With DFT (PBEsol), we obtain for VCr2As2I2 [No. 12] (+1.6% uniaxial strain along [001]) a lattice constant a of 13.46 Å, a b lattice parameter of 3.786 Å, a lattice parameter c of 6.887 Å, a crystal density of 5.862 g/cm³, a mean nearest-neighbour distance of 2.547 Å and a shortest As–neighbor distance in the first coordination shell of 2.441 Å.
With DFT (PBE), we obtain for Sc2GaN3 [Immm] a lattice constant a of 3.143 Å, a b lattice parameter of 4.516 Å, a lattice parameter c of 9.324 Å, a crystal density of 5.061 g/cm³ and a mean nearest-neighbour distance of 2.193 Å.
Calculations on hafnium zirconate [No. 115] (+3% uniaxial strain along [001]) with DFT (PBE) yield a lattice constant a of 3.596 Å, a lattice parameter c of 5.412 Å, a crystal density of 7.918 g/cm³, a mean nearest-neighbour distance of 2.060 Å, a shortest Hf–neighbor distance in the first coordination shell of 2.055 Å and a distance from hafnium to the furthest atom in its first coordination sphere of 2.055 Å.
With DFT (PBEsol), we obtain for Zn2CdS2Te [No. 156] (+1% biaxial strain in the (11-20) plane) a lattice constant a of 4.065 Å, a lattice parameter c of 20.34 Å, a crystal density of 5.011 g/cm³, a mean nearest-neighbour distance of 2.438 Å, a shortest Cd–neighbor distance in the first coordination shell of 2.515 Å and a distance from cadmium to the furthest atom in its first coordination sphere of 2.765 Å.
With r2SCAN meta-GGA, we obtain for PbSi4CGe4 [No. 44] a lattice constant a of 3.778 Å, a b lattice parameter of 3.915 Å, a lattice parameter c of 27.84 Å, a crystal density of 5.017 g/cm³, a mean nearest-neighbour distance of 2.313 Å and a shortest C–neighbor distance in the first coordination shell of 2.078 Å.
Calculations on Sr2RuSnO6 [I4/m] (-0.8% uniaxial strain along [001]) with DFT (PBE) yield a lattice constant a of 5.691 Å, a lattice parameter c of 8.130 Å, a crystal density of 6.194 g/cm³, a mean nearest-neighbour distance of 2.129 Å, a shortest Ru–neighbor distance in the first coordination shell of 1.969 Å and a distance from ruthenium to the furthest atom in its first coordination sphere of 2.043 Å.
Calculations on α-gallium sesquioxide [No. 167] (+1.5% uniaxial strain along [1-100]) with DFT (PBEsol) yield a lattice constant a of 5.055 Å, a lattice parameter c of 13.41 Å, a crystal density of 6.358 g/cm³, a mean nearest-neighbour distance of 1.929 Å, a shortest O–neighbor distance in the first coordination shell of 1.925 Å and a distance from oxygen to the furthest atom in its first coordination sphere of 2.106 Å. Experiment gives unstrained Ga2O3 (R-3c) a = 4.982, c = 13.433 Å (powder). Experiment gives unstrained Ga2O3 (corundum, R-3c) a density of 6.44 g/cm³ (calculated from unit cell).
With PBE+D3(BJ), we obtain for Al2Te3 [P-3m1] a lattice constant a of 3.980 Å, a lattice parameter c of 9.692 Å, a crystal density of 5.454 g/cm³, a mean nearest-neighbour distance of 2.742 Å, a shortest Al–neighbor distance in the first coordination shell of 2.689 Å and a distance from aluminum to the furthest atom in its first coordination sphere of 2.952 Å. As measured, Al2Te3 (hexagonal) has a density of 4.5 g/cm³ (298 K).
With r2SCAN meta-GGA, we obtain for Al2CuRu [No. 67] (-1.2% uniaxial strain along [100]) a lattice constant a of 5.009 Å, a b lattice parameter of 8.164 Å, a lattice parameter c of 5.123 Å, a crystal density of 6.931 g/cm³, a mean nearest-neighbour distance of 2.524 Å and a shortest Cu–neighbor distance in the first coordination shell of 2.504 Å.
Calculations on Sn3Si5 [R3m] (-1% biaxial strain in the (0001) plane) with DFT (PBE) yield a lattice constant a of 4.144 Å, a lattice parameter c of 41.28 Å, a crystal density of 4.030 g/cm³, a mean nearest-neighbour distance of 2.510 Å, a shortest Sn–neighbor distance in the first coordination shell of 2.572 Å and a distance from tin to the furthest atom in its first coordination sphere of 2.632 Å.
Calculations on In3GaAl2Sb6 [Cm] with DFT (PBEsol) yield a lattice constant a of 14.86 Å, a b lattice parameter of 4.484 Å, a lattice parameter c of 12.65 Å, a crystal density of 5.220 g/cm³, a mean nearest-neighbour distance of 2.700 Å and a ∠(a, c) of the conventional cell of 115.2 °.
Calculations on α-elemental bismuth with DFT (PBEsol) yield a lattice constant a of 4.526 Å, a lattice parameter c of 11.64 Å, a crystal density of 10.08 g/cm³ and a mean nearest-neighbour distance of 3.079 Å. When it is measured, a = 4.546, c = 11.862 Å (rhombohedral layered (hexagonal setting), single crystal, 300 K, X-ray diffraction) and the density is 9.8 g/cm³ (rhombohedral, 298 K).
Calculations on Nb3YC3 [No. 187] with DFT (PBE) yield a lattice constant a of 3.476 Å, a lattice parameter c of 10.90 Å, a crystal density of 5.876 g/cm³, a mean nearest-neighbour distance of 2.132 Å, a shortest Nb–neighbor distance in the first coordination shell of 2.007 Å and a distance from niobium to the furthest atom in its first coordination sphere of 2.362 Å.
With rev-vdW-DF2, we obtain for Mo2SSe2Te [P3m1] a lattice constant a of 3.323 Å, a lattice parameter c of 13.12 Å, a crystal density of 6.740 g/cm³ and a mean nearest-neighbour distance of 2.535 Å.
With DFT (PBE), we obtain for a sheet of Y2C2IBr a lattice constant a of 3.845 Å, a b lattice parameter of 7.166 Å, a mean nearest-neighbour distance of 2.219 Å, an out-of-plane distance between the outermost atoms of 6.808 Å, a shortest Br–neighbor distance in the first coordination shell of 2.900 Å and a distance from bromine to the furthest atom in its first coordination sphere of 3.091 Å.
With DFT (PBEsol), we obtain for AlGaIn2O6 [No. 146] a lattice constant a of 5.205 Å, a lattice parameter c of 13.58 Å, a crystal density of 6.601 g/cm³ and a mean nearest-neighbour distance of 1.956 Å.
With DFT (PBEsol), we obtain for Ge2Si [No. 44] a lattice constant a of 3.953 Å, a b lattice parameter of 11.84 Å, a lattice parameter c of 5.573 Å, a crystal density of 4.416 g/cm³, a mean nearest-neighbour distance of 2.405 Å and a shortest Ge–neighbor distance in the first coordination shell of 2.397 Å.
Calculations on Cd7S3Se2Te2 [No. 44] (-1% biaxial strain in the (010) plane) with DFT (PBE) yield a lattice constant a of 4.343 Å, a b lattice parameter of 31.09 Å, a lattice parameter c of 6.112 Å, a crystal density of 5.217 g/cm³, a mean nearest-neighbour distance of 2.633 Å and a shortest S–neighbor distance in the first coordination shell of 2.568 Å.
With DFT (PBEsol), we obtain for NaCO2 [P21/c] (-1% uniaxial strain along [010]) a lattice constant a of 3.485 Å, a b lattice parameter of 5.211 Å, a lattice parameter c of 10.44 Å, a crystal density of 2.350 g/cm³, a mean nearest-neighbour distance of 1.527 Å and a shortest Na–neighbor distance in the first coordination shell of 2.315 Å. Measurements on NaCO2 (P21/c) find a = 3.479 Å (X-ray diffraction, on the paper's own axes).
Calculations on AlGaP2 [No. 8] (-0.75% uniaxial strain along [010]) with DFT (PBE) yield a lattice constant a of 25.56 Å, a b lattice parameter of 3.868 Å, a lattice parameter c of 6.754 Å, a crystal density of 3.170 g/cm³, a mean nearest-neighbour distance of 2.378 Å and a shortest Al–neighbor distance in the first coordination shell of 2.375 Å.
Calculations on InSc3YN5 [No. 160] with DFT (PBE) yield a lattice constant a of 3.286 Å, a lattice parameter c of 39.89 Å, a crystal density of 5.457 g/cm³ and a mean nearest-neighbour distance of 2.296 Å.
Calculations on Cs5Cl4I [No. 123] with DFT (PBE) yield a lattice constant a of 10.22 Å, a lattice parameter c of 4.410 Å, a crystal density of 3.366 g/cm³ and a mean nearest-neighbour distance of 3.570 Å.
Calculations on VMoSe3S [P3m1] (at 3 GPa) with PBE+D3(BJ) yield a lattice constant a of 3.212 Å, a lattice parameter c of 11.99 Å, a crystal density of 6.448 g/cm³, a mean nearest-neighbour distance of 2.444 Å, a shortest V–neighbor distance in the first coordination shell of 2.450 Å and a distance from vanadium to the furthest atom in its first coordination sphere of 2.452 Å.
With DFT (PBE), we obtain for GaInCu2O4 [No. 187] (+0.75% uniaxial strain along [0001]) a lattice constant a of 3.178 Å, a lattice parameter c of 23.46 Å, a crystal density of 6.080 g/cm³, a mean nearest-neighbour distance of 1.930 Å, a shortest O–neighbor distance in the first coordination shell of 1.864 Å and a distance from oxygen to the furthest atom in its first coordination sphere of 2.076 Å.